Simulation summary

- FrAcSe2 (space group R-3m): r2SCAN+rVV10 volume 39.1 Å³/atom
- NiPtZn (space group Amm2): DFT-r2SCAN volume 13.0 Å³/atom
- CsBaVS4 (space group P2_1/m): r2SCAN+rVV10 volume 29.5 Å³/atom
- RbMn4O8 (space group C2/m): r2SCAN+U volume 11.0 Å³/atom
- W3MoSe2S6 (space group P-6m2): r2SCAN+rVV10 volume 18.7 Å³/atom
- BiWSbO6 (space group C2): DFT-r2SCAN volume 14.1 Å³/atom
- Eu2VMoO8 (space group I-4): DFT-r2SCAN volume 13.2 Å³/atom
- HfZrAuN (space group Cmcm): DFT-r2SCAN volume 15.8 Å³/atom
- NiAu2Sn2 (space group I4_1/amd): DFT-r2SCAN volume 19.2 Å³/atom
- Ca5MnBr12 (space group C2/m): r2SCAN+U+rVV10 volume 31.3 Å³/atom
- Ba2SiTe4 (space group Pnma): r2SCAN+rVV10 volume 37.1 Å³/atom
- Sc4Ir2Zn (space group R-3m): DFT-r2SCAN volume 19.0 Å³/atom
- BiMg2O2(AsO4) (space group Cmcm): DFT-r2SCAN volume 13.1 Å³/atom
- Mo3PtCuN (space group P2_13): DFT-r2SCAN volume 12.9 Å³/atom
- TiNiAu (space group I4mm): DFT-r2SCAN volume 14.4 Å³/atom
- Ba2HfTiN4 (space group P4mm): DFT-r2SCAN volume 16.9 Å³/atom
- CsPbI2F (space group P4/mmm): r2SCAN+rVV10 volume 39.0 Å³/atom
- Sr3CuSb2O9 (space group C2/m): DFT-r2SCAN volume 12.8 Å³/atom
- Tl2MgMnF6 (space group Fm-3m): r2SCAN+U volume 14.4 Å³/atom
- CaCuBi (space group F-43m): r2SCAN+rVV10 volume 24.0 Å³/atom
- Rb6OSe2 (space group P-3m1): r2SCAN+rVV10 volume 32.0 Å³/atom
- RbSrBrCl2 (space group P4/mbm): r2SCAN+rVV10 volume 34.5 Å³/atom
- Ra2InSbO6 (space group Fm-3m): DFT-r2SCAN volume 14.8 Å³/atom
- Mg30CrVO32 (space group P4/mmm): r2SCAN+U volume 9.4 Å³/atom
- HfTi2InB (space group P4/mmm): DFT-r2SCAN volume 17.2 Å³/atom
- AlSn4 (space group P2/c): DFT-r2SCAN volume 26.2 Å³/atom
- K3Au5Tl (space group Imma): DFT-r2SCAN volume 26.4 Å³/atom; vs observed: volume = 25.82 Å³/atom (293 K, diffraction)
- PrZn3 (space group Pnma): DFT-r2SCAN volume 19.6 Å³/atom
- Ba3Sr3AgZn2 (space group P-62m): DFT-r2SCAN volume 40.8 Å³/atom
- NdGeBO5 (space group P2_1/c): DFT-r2SCAN volume 11.9 Å³/atom; vs observed: volume = 11.85 Å³/atom (diffraction)
- CaY(BO3)2 (space group R-3): DFT-r2SCAN volume 12.3 Å³/atom
- RuBr4 (space group Cmmm): r2SCAN+rVV10 volume 27.4 Å³/atom